Calculated properties

[rev-vdW-DF2] Cu₃Fe₃SSe₅ (P3m1): calculated electronic band gap = 0.0 eV
[DFT (LDA)] Pt₂Pd₂GeSi₃ (Pm), at 15 GPa: calculated electronic band gap = 0.0 eV
[HSE06@PBE] gallium aluminum nitride (GaAlN₂) (Pm): calculated electronic band gap = 4.1 eV
[vdW-DF] cubic PbTiO3 (Pm-3m): calculated electronic band gap = 1.7 eV
[HSE06@PBE] zinc-blende ZnS (F-43m), -2.4% biaxial strain in the (001) plane: calculated electronic band gap = 3.2 eV [experiment: unstrained ZnS (zincblende, F-43m): band gap 3.68 eV (300 K)]
[DFT-PBEsol] Li6O2ClBr (P4/mmm), +1% biaxial strain in the (001) plane: calculated electronic band gap = 4.5 eV
[DFT-PBE] Ti₃Bi intermetallic (P6₃/mmc): calculated electronic band gap = 0.0 eV [experiment: Ti3Bi (phase not stated): band gap 0 eV (a metal, no gap)]
[DFT (LDA)] Li₄I₃Cl (Pm-3m): calculated electronic band gap = 4.0 eV
[DFT-r2SCAN] potassium lanthanum titanium oxide (KLaTi₂O₆) (Amm2), +2% uniaxial strain along [100]: calculated electronic band gap = 2.3 eV
[DFT-PBEsol] cobalt palladium germanide (CoPdGe₂) (Pmn2₁), +3% uniaxial strain along [100]: calculated electronic band gap = 0.0 eV
[DFT-PBE] w-boron nitride, +0.5% uniaxial strain along [0001]: calculated electronic band gap = 5.2 eV [experiment: unstrained BN (hexagonal, P63/mmc): band gap 5.97 eV (bulk)]
[DFT-PBEsol] Bi₂S₂Te (I4/mmm), at 2 GPa: calculated electronic band gap = 0.0 eV
[HSE06@PBE] β-silicon nitride (P6₃/m), started as P63: calculated electronic band gap = 5.7 eV [experiment: Si3N4 (amorphous): band gap 5.0 eV (stoichiometric)]
[HSE06@PBE] θ-aluminum oxide: calculated electronic band gap = 6.4 eV [experiment: band gap 7.4 eV (θ)]
[DFT-HSE06] tetragonal bismuth titanate, started as Fmmm: calculated electronic band gap = 2.7 eV [experiment: Bi4Ti3O12 (phase not stated): band gap 3.1 eV]
[AM05] ZrGeSi₂O₈ (C2/m), at 2 GPa: calculated electronic band gap = 3.0 eV
[DFT-HSE06] AlBN₂ (P3m1), -1.5% biaxial strain in the (0001) plane: calculated electronic band gap = 5.2 eV
[LDA (VWN)] Al4PAs3 (Pmm2), +3% biaxial strain in the (001) plane, other dimensions held: calculated electronic band gap = 1.3 eV
[DFT-PBEsol] cobalt indium antimonide (Co₂InSb) (C2/m), -4.5% biaxial strain in the (100) plane, other dimensions held: calculated electronic band gap = 0.0 eV
[revPBE] corundum-type gallium(III) oxide: calculated electronic band gap = 2.6 eV [experiment: band gap 5.1 eV (α, corundum)]
[revPBE] Mg₂GeSiP₄ (I-4), at 10 GPa: calculated electronic band gap = 0.4 eV
[DFT-PBEsol] CoH3 (R-3c): calculated electronic band gap = 0.0 eV
[DFT-PBEsol] Cd₃ZnS₂Se₂ (Pm), +1.2% biaxial strain in the (001) plane: calculated electronic band gap = 0.8 eV
[HSE06@PBE] Sn₄S₅Se₃ (P3m1), +2.4% biaxial strain in the (0001) plane: calculated electronic band gap = 1.2 eV [experiment: unstrained SnS1.25Se0.75 (alloy, P-3m1): optical gap 1.71 eV (300 K, piezoreflectance)]